Calculated properties

DFT-r2SCAN run on VAu2 (Immm) finished: net magnetic moment μ = 0.0 μB/atom
DFT-HSE06 run on Mg3Ni3MnO8 (R-3m) finished: formation energy from the elements = -2.1 eV per atom
DFT-r2SCAN run on NbFeSb (F-43m) finished: average volume per atom = 17 Å³ per atom
DFT-r2SCAN run on LaCrO4 (P21/c), (001) surface finished: surface formation energy = 0.5 J m⁻²
r²SCAN+U run on Ba2V3O9 (P21) finished: largest atom-resolved magnetic moment = 0.72 μB, magnetization = 0.00 T, E(lowest non-FM order) − E(FM) = -2.4 meV per magnetic atom
DFT-r2SCAN run on LaCd3(CN2)2F5 (Cm) finished: ion-clamped dielectric constant (r²SCAN) = 3.51
DFT-r2SCAN run on Co2Al9 (P21/c) finished: theoretical energy gap = 0.0 eV
DFT-r2SCAN run on Sc3Co2Ga9 (Immm) finished: net magnetic moment μ = 0.0 μB/atom
r²SCAN+rVV10 run on FeIr5 (Cmmm) finished: average volume per atom = 14 Å³ per atom
diffusion Monte Carlo on cohesion (with LDA's fixed nodes) run on ZrSeS (P21/m) finished: diffusion Monte Carlo cohesive energy = 5.51 eV per atom
r²SCANh run on TlLaS2 (R-3m) finished: theoretical energy gap = 2.9 eV
DFT-r2SCAN run on TiVH4 (R-3m) finished: net magnetic moment μ = 0.0 μB/atom
DFT-r2SCAN run on CaLaCrTiO6 (Pc) finished: net magnetic moment μ = 0.0 μB/atom
DFT-r2SCAN run on BiMoO4 (Cmcm) finished: net magnetic moment μ = 0.0 μB/atom
DFT-r2SCAN run on L10 platinum manganese finished: average volume per atom = 15 Å³ per atom; vs experimental value: volume 13.79 Å³/atom (diffraction)
DFT-HSE06 run on PtSi3P2 (P1) finished: theoretical minimum vertical gap between the valence and conduction bands = 1.74 eV, calculated density = 5.57 g/cm^3, decomposition energy (negative if stable) = -69 meV per atom
DFT-r2SCAN run on FeCo2Al8 (Immm) finished: incompressibility = 130 GPa
DFT-r2SCAN run on Hf3Zn5 (Cmcm), (111) slab finished: surface formation energy = 1.8 J m⁻²
DFT-r2SCAN run on MgTa2N3 (P63/mcm), (11-20) slab finished: surface formation energy = 2.4 J m⁻²
DFT-r2SCAN run on HfTaB2 (Amm2) finished: calculated density = 13.18 g/cm^3, decomposition energy (negative if stable) = 10 meV per atom, atomisation energy per atom = 7.51 eV per atom, electronic DOS g(EF) = 0.30 per eV per atom
DFT-r2SCAN run on Sc2Ni2Sn (Cmmm) finished: net magnetic moment μ = 0.0 μB/atom
DFT-r2SCAN run on Ga2GeS (I-42d) finished: modulus of rigidity (G) = 38 GPa, modulus of elasticity in tension = 96 GPa
DFT-r2SCAN run on LaAu3In4 (P4/mmm) finished: average volume per atom = 24 Å³ per atom
r²SCAN+rVV10 run on PbBi6Te10 (R-3m), (0001) slab finished: ionisation energy = 5.3 eV